Computed values

compound  space group  system  functional  remark  result  experiment
PdTiSi2  Pmc2_1  -1.2% [001] uniaxial strain  SevenNet-l3i5 (machine-learned potential)  doubtful: it relaxed to a cell whose proportions differ from the given one's by over 8%  volume 14.9 Å³ per atom  -
Bi5Pb  P-62m  external pressure of 4.5 GPa  PBE+D3  doubtful  density of states within about 0.2 eV of the Fermi level 0.523 states/eV per atom  -
MoSSe  -  2D sheet  DFT-PBEsol  doubtful  work function 5.08 eV  -
Ge2SnTiO6  P4/mmm  -  DFT-PBEsol  -  mean electron effective mass 0.28 electron masses  -
Ag6Au5Sb3  P3m1  -  DFT-PBEsol  -  formation energy 0.13 eV per atom  -
In5Sb4Bi  R3m  +0.75% [0001] uniaxial strain  DFT-PBEsol  -  mean transverse strain -0.179 %  -
MoWSi4  I4_1/amd  -  DFT-PBEsol  -  density of states within about 0.4 eV of the Fermi level 0.122 states/eV per atom  -
Tl2ClI  R-3m  -  DFT-PBEsol  -  volume 36.2 Å³ per atom  -
WGeSi  Cmcm  (010) biaxial strain, ε = +2%  DFT-PBE  -  volume 15.0 Å³ per atom  -
NbIrCoAl  P4mm  -  SevenNet-0 (machine-learned potential)  -  bulk modulus 287 GPa  -
ReO3-type WO3  -  (001) biaxial strain, ε = -1%  PET-OMat-S (machine-learned potential)  -  volume 14.1 Å³ per atom  unstrained WO3 (P21/c): volume = 13.22 Å³/atom (diffraction)
Cu5Ag3O4  Cm  (001) biaxial strain, ε = -1.5%  vdW-DF-cx  doubtful: the gap is so narrow that the bands may be inverted  hole mass (harmonic mean over directions) 0.536 m_e  -
ZrCdO3  R3c  -  B3LYP  -  theoretical band gap 4.65 eV  -
SnSiO4  C2  -3% biaxial strain in the (001) plane, other dimensions held  DFT-PBE  -  mean distance to the nearest neighbour 1.707 Å; shortest distance from Si to its first shell of neighbours 1.620 Å; longest distance from Si to its first shell of neighbours 1.644 Å  -
WVS3Se  P3m1  same cell size and shape as TaWS3Se  PBE+D3(BJ)  -  density of states within about 0.2 eV of the Fermi level 0.329 states/eV per atom; spin polarisation near the Fermi level -54.51 %; largest spin moment on one atom 0.755 μB  -
CuAu-ordered Ga2AsSb  P-4m2  -  DFT (LDA)  without LO-TO splitting  highest zone-center phonon frequency 244 cm⁻¹  -